crystal & symmetry & case & method & remark & result & experiment \\
\hline
Ni2Ga3 & P-3m1 & - & DFT-PBE & - & formation energy -0.41 eV/atom & - \\
ordered CdS$_{0.6}$Se$_{0.4}$ & R3m & +2% biaxial strain in the (0001) plane, other dimensions held & DFT-r2SCAN & - & lowest optical phonon at the zone centre (negative if imaginary) 26.92 cm⁻¹ & - \\
ordered Ga$_{0.5}$Al$_{0.5}$Sb & P2/m & - & DFT-PBEsol & - & lowest optical phonon at the zone centre (negative if imaginary) 35.22 cm⁻¹ & - \\
AgNi$_{2}$Mn$_{3}$P$_{3}$ & Amm2 & - & DFT-PBEsol & - & lattice constant a 3.426 Å; lattice constant b 10.01 Å; lattice constant c 6.288 Å; density 7.438 g/cm³; mean distance to the nearest neighbour 2.253 Å; shortest distance from Ag to its first shell of neighbours 2.390 Å & - \\
W2Se3Te & P3m1 & -1% uniaxial strain along [11-20] & rev-vdW-DF2 & doubtful & electron effective mass 0.47 m_e & - \\
MgCd3Zn4O8 & P3m1 & - & MACE-MPA-0 (machine-learned potential) & - & bulk modulus 104 GPa & - \\
Al3PAsSb & P3m1 & - & PBEsol+D3(BJ) & - & hole mass (harmonic mean over directions) 0.254 m_e & - \\
pyrite-type zinc disulfide & - & - & DFT-PBEsol & without LO-TO splitting & highest zone-center phonon 480 cm-1 & - \\
HgZnAl6 & P4/mmm & - & DFT-PBEsol & without LO-TO splitting & highest zone-center phonon 285 cm-1 & - \\
CuCo$_{5}$ & P-3m1 & - & MACE-MPA-0 (machine-learned potential) & - & bulk modulus 190 GPa & - \\
SnO2 & P42/nmc & - & AM05 & - & volume 11.6 Å³/atom & SnO2 (P42/mnm): volume = 11.92 Å³/atom (diffraction) \\
Fe5Co4Pd & P4/mmm & - & DFT-PBEsol & - & formation energy -0.01 eV/atom & - \\
NbBiPb$_{2}$O$_{6}$ & Amm2 & +2% uniaxial strain along [001], other dimensions held & DFT-PBE & - & calculated band gap 1.98 eV & - \\
cubic double perovskite MoZnSr$_{2}$O$_{6}$ & - & -1% biaxial strain in the (110) plane & DFT-PBE & - & density 5.639 g/cm³; mean distance to the nearest neighbour 2.110 Å; shortest distance from O to its first shell of neighbours 1.914 Å; longest distance from O to its first shell of neighbours 2.085 Å; strain normal to the (110) plane 0.845 % & - \\
B2 ruthenium aluminide & - & -1.6% uniaxial strain along [001] & DFT-PBEsol & without LO-TO splitting & highest zone-center phonon 328 cm-1 & - \\
corundum-type indium oxide & R-3c & +1% biaxial strain in the (10-10) plane, other dimensions held & SevenNet-0 (machine-learned potential) & - & energy relative to the unstrained cell 2.596 meV/atom; mean in-plane stress, positive in tension 3.082 GPa & - \\
Cu$_{5}$In$_{3}$O$_{4}$ & Cm & - & DFT-r2SCAN & doubtful: the average over energy may be far from the value at the Fermi level itself, and can even change the other way & density of states within about 0.4 eV of the Fermi level 0.181 states/eV per atom & - \\
ordered Sc$_{0.5}$In$_{0.5}$N & P4/mmm & -1% uniaxial strain along [001] & PET-MAD-S 1.6 (machine-learned potential) & - & volume 11.9 Å³/atom & - \\
magnesium iron hydride (Mg$_{2}$FeH$_{6}$) & Fm-3m & - & DFT-r2SCAN & - & lowest optical phonon at the zone centre (negative if imaginary) 183.6 cm⁻¹ & - \\
La$_6$HgInC$_2$ & P4/mmm & - & SevenNet-0 (machine-learned potential) & - & volume 28.7 Å³/atom & - \\
Li2InGa & P63/mmc & at 2 GPa & MACE-MPA-0 (machine-learned potential) & - & volume 19.3 Å³/atom & - \\
Cr$_{2}$SrO$_{5}$ & C2/m & - & PBE+U & - & volume 12.2 Å³/atom & - \\
zinc pyroarsenate (Zn$_{2}$As$_{2}$O$_{7}$) & C2/m & - & DFT-r2SCAN & - & volume 11.9 Å³/atom & Zn2As2O7 (C2/c): volume = 12.13 Å³/atom (240 K, diffraction) \\
AlFeLa$_{2}$O$_{6}$ & P4/mmm & - & SevenNet-0 (machine-learned potential) & - & lowest optical phonon at the zone centre (negative if imaginary) 37.44 cm⁻¹ & - \\
In$_{3}$AlCd$_{2}$O$_{8}$ & R-3m & - & PW91 & - & calculated smallest direct gap 1.079 eV & - \\
HgZn3S3Se & P3m1 & +2% uniaxial strain along [1-100] & Stillinger-Weber (force field) & - & volume 22.0 Å³/atom & - \\
In$_{4}$PAs$_{2}$Sb & Amm2 & - & PET-OMat-S (machine-learned potential) & - & lowest optical phonon at the zone centre (negative if imaginary) 31.02 cm⁻¹ & - \\
TaNaSO$_{2}$ & P4/mmm & -2% biaxial strain in the (110) plane & DFT-r2SCAN & - & energy relative to the unstrained cell 11.16 meV/atom; mean in-plane stress, positive in tension -5.863 GPa & - \\
Ge5Si9 & Cm & +1.2% shear strain between [001] and [010] & PET-MAD-S 1.6 (machine-learned potential) & - & energy relative to the unstrained cell 0.699 meV/atom; shear stress 0.768 GPa & - \\
Ga$_{2}$InSb$_{2}$As & P3m1 & -0.5% biaxial strain in the (11-20) plane & DFT-PBEsol & - & lattice constant a 4.304 Å; lattice constant c 10.58 Å; density 5.578 g/cm³; mean distance to the nearest neighbour 2.609 Å; shortest distance from In to its first shell of neighbours 2.622 Å; longest distance from In to its first shell of neighbours 2.736 Å & - \\
CuPt-type In$_{0.5}$Ga$_{0.5}$As & - & - & DFT-PBE & - & volume 26.7 Å³/atom & - \\
ZrCoP & F-43m & - & DFT-PBE & without LO-TO splitting & highest zone-center phonon 289 cm-1 & - \\